Calculated properties

formula	space group	theory	average volume per atom [Å3/atom]	expt.
AgCsBr2	P4/mmm, #123	DFT (PBEsol)	35.0	AgCsBr2 (Cmcm): volume 33.86 Å³/atom (diffraction)